Computed values

HSE06 with spin-orbit coupling run on Ge3As2Te6 (C2/m) finished: spin splitting at the conduction edge in HSE06 = 0.000 meV, band gap with spin-orbit coupling in HSE06 = 0.34 eV, spin splitting at the valence edge in HSE06 = 0.000 meV, linear coefficient of the valence edge's spin splitting in HSE06 = 0.00 eV Å, linear coefficient of the conduction edge's spin splitting in HSE06 = 0.00 eV Å, excess of the least direct gap over the band gap with spin-orbit coupling in HSE06 = 0.03 eV
r2SCAN+rVV10 run on Ga2TlRbTe3 (P2/m) finished: bulk modulus = 25 GPa
r2SCAN+rVV10 run on ZnGaAsS (R3m) finished: formation energy = -0.67 eV/atom
r2SCAN+U run on alpha-tungsten trioxide (P4/ncc) finished: electronic permittivity = 5.60, lowest optical vibration = -100 cm⁻¹, highest vibration at Γ, with the longitudinal shift = 1079 cm⁻¹, largest principal refractive index = 2.49, largest principal Born charge of W = 10.57 e [expt.: WO3 (P21/c): electronic permittivity 5 (300 K)]
r2SCAN+rVV10 run on Ga2MgGeN4 (I-42m), temperature: 300 finished: lattice thermal conductivity along c at 300 K by the Boltzmann equation in r2SCAN = 95.01 W/(m K)
an independent-particle absorption spectrum (r2SCAN, shifted to HSE06's gap) run on Al3Ca2O6 (I-43m), gap: HSE06, wavelength: 589, thickness: 500 finished: calculated height of the onset of absorption above the band gap = 0.21 eV, refractive index at 589 nm = 2.92, birefringence at 589 nm = 0.000
Boltzmann equation in r2SCAN run on Be2W2C3 (P63/mmc), temperature: 300 (remark: without scattering by electrons; metallic, and in good metals electrons carry most of the heat; the lattice part leaves out scattering by electrons, so may be too high) finished: mean lattice thermal conductivity in r2SCAN at 300 K = 90.4 W/(m K), lattice thermal conductivity in its worst direction at 300 K by the Boltzmann equation in r2SCAN = 35.69 W/(m K), ratio of the best direction's lattice thermal conductivity to the worst's at 300 K by the Boltzmann equation in r2SCAN = 3.30
r2SCAN+rVV10 run on SnTi5Hf5CoYCa3O28 (P1) finished: bulk modulus = 186 GPa
HSE06 run on HgGe2O5 (C2/c) finished: calculated least direct gap = 2.97 eV, calculated band gap with spin-orbit coupling = 2.57 eV
r2SCAN+rVV10 run on MoKRbO4 (C2/m) finished: density = 3.64 g/cm³, cohesive energy = 5.03 eV/atom
r2SCAN+D4 run on Li7I8 (C2/m) finished: formation energy = -1.27 eV/atom
r²SCAN run on SnTi3Sr2O9 (Pm) finished: magnetic moment = 0.00 μB/atom
r²SCAN run on fergusonite-type samarium tantalate (remark: 4f levels left out) finished: calculated band gap = 4.64 eV [expt.: optical gap 3.68 eV (diffuse reflectance)]
r2SCAN+D4 run on Sb4As2Te3 (C2) finished: density = 6.43 g/cm³, energy above competing phases = 37 meV/atom
r2SCAN+rVV10 run on InTaRu2 (Fm-3m) finished: formation energy = -0.44 eV/atom
r2SCAN's bands fitted to HSE06's (with spin-orbit coupling) run on 2H-molybdenum ditelluride finished: band gap of the bands used, in HSE06 with spin-orbit coupling = 1.16 eV
r²SCAN run on AlW3 (Fm-3m) finished: formation energy = 0.14 eV/atom
r2SCAN+rVV10 run on AlGaSc2 (Fm-3m), (110) surface finished: work function = 3.76 eV
r²SCAN run on IrNb6Si (Pmna), (011) surface finished: surface energy = 2.47 J/m2
r²SCAN run on SrInGaO4 (Pnma) finished: volume = 12.1 Å³/atom
derived from HSE06, and from the Bethe-Salpeter equation (on r2SCAN's bands, from G0W0's gap), with any spin-orbit correction run on KTeO3 (I4), gap: G0W0 finished: photon energy of the first bright exciton, with its try's spin-orbit shift = 2.50 eV
r²SCAN run on Sc5Se4S2 (C2/m) finished: formation energy = -2.03 eV/atom
r2SCAN+rVV10 run on BiCs2Sb (P21/c), temperature: 300 finished: lattice thermal conductivity in its best direction at 300 K by the Boltzmann equation in r2SCAN = 0.41 W/(m K), mean lattice thermal conductivity with one isotope of each element at 300 K by the Boltzmann equation in r2SCAN = 0.30 W/(m K), share of the heat-carrying phonons' scattering that is by four-phonon collisions at 300 K by the Boltzmann equation in r2SCAN = 9.9 %, free path beyond which half of the heat is carried at 300 K by the Boltzmann equation in r2SCAN = 9.6 nm, lattice thermal conductivity along a at 300 K by the Boltzmann equation in r2SCAN = 0.20 W/(m K), lattice thermal conductivity along b at 300 K by the Boltzmann equation in r2SCAN = 0.41 W/(m K)
r²SCAN run on AlZn2CuSe4 (I-42m) finished: volume = 22.1 Å³/atom
r²SCAN run on AlGa2Pd2 (P-3m1) finished: magnetic moment = 0.00 μB/atom
r²SCAN run on SnHfZn2N4 (Pc) finished: shear modulus = 60 GPa, Young's modulus = 159 GPa
HSE06 run on Cs4B6Bi3Sb8 (F23) finished: calculated least direct gap = 1.03 eV, density = 4.69 g/cm³, energy above competing phases = 24 meV/atom
HSE06+D3 run on GaSe (I4/mcm) finished: volume = 23.4 Å³/atom [expt.: GaSe (P63/mmc): volume 24.24 Å³/atom (diffraction)]
r²SCAN run on Pt6Co7 (R-3m), (01-12) surface finished: work function = 4.99 eV
r2SCAN+U run on HgV2O6 (Pbcn) finished: volume = 11.4 Å³/atom [expt.: HgV2O6 (Pbca): volume 11.81 Å³/atom (diffraction)]
r2SCAN+rVV10 run on GeSbTe (P-3m1) finished: formation energy = -0.04 eV/atom
r²SCAN run on AlMoGe (Fdd2) finished: magnetic moment = 0.00 μB/atom